Calculated properties

formula & space group & case & method & remark & result & expt. \\
\hline
D03 GaFe$_3$ & Fm$\bar{3}$m & - & vdW-DF3-opt2 & - & elastic constant C33 209 GPa; elastic constant C44 141 GPa; elastic constant C66 141 GPa & - \\
calcite-type FeBO3 & R-3c & - & AM05 & without LO-TO splitting & highest zone-center phonon 1174 cm⁻¹ & - \\
NiTa$_2$O$_6$ (nickel tantalate) & P4$_2$/mnm & - & vdW-DF3-opt2 & - & lattice constant a 4.742 Å; lattice constant c 9.078 Å & a = 4.71, c = 9.12 Å (tetragonal, FeTa2O6 type) \\
rocksalt strontium oxide & Fm$\bar{3}$m & - & AM05 & - & volume 17.0 Å³ per atom & volume = 17.01 Å³/atom (diffraction) \\
RhHo & Pm$\bar{3}$m & - & PBE0 & 4f moments left out & spin moment of Rh 0.00 μB & - \\
yttrium orthoaluminate perovskite & - & - & rVV10 & - & elastic constant C33 353 GPa; elastic constant C44 129 GPa; elastic constant C66 153 GPa & - \\
orpiment (As2S3) & P21/c & on the r2SCAN+rVV10 structure & QSGW & - & calculated band gap 3.40 eV & band gap = 2.5 eV (monoclinic) \\
hexagonal rhenium diboride & P6$_3$/mmc & - & optB88-vdW & - & bulk modulus 332 GPa & bulk modulus = 360 GPa (hexagonal ReB2, synchrotron powder XRD in diamond anvil cell) \\
BaSm2ZnO5 & Pnma & - & B3LYP & of the electrons alone, at long wavelengths & refractive index 2.01; birefringence 0.0244 & - \\
magnesium aluminate spinel & Fd$\bar{3}$m & - & PBEsol, harmonic, on the crystal relaxed again in that & - & highest phonon at Γ with LO-TO splitting 827 cm⁻¹ & - \\
CuHgSe$_2$O$_6$ & P2$_1$/c & - & r2SCAN+U & - & formation energy -0.84 eV per atom & - \\
SnGaKSe$_4$ & I222 & - & SCAN & - & lattice constant a 6.450 Å; lattice constant b 8.254 Å; lattice constant c 8.247 Å & - \\
fluorite calcium fluoride & - & - & DFT-PBEsol & - & calculated band gap 7.26 eV & band gap = 12.5 eV \\
TeI4 & I41/amd & - & r2SCANh & - & lattice constant a 17.494 Å; lattice constant c 12.013 Å & a = 16.12, c = 11.2 Å (tetragonal, X-ray diffraction) \\
half-Heusler TiPtSn & F-43m & - & DFT (r2SCAN) & - & calculated least direct gap 1.66 eV & - \\
alpha-strontium metatantalate & - & - & DFT (r2SCAN) & - & formation energy -3.29 eV per atom & - \\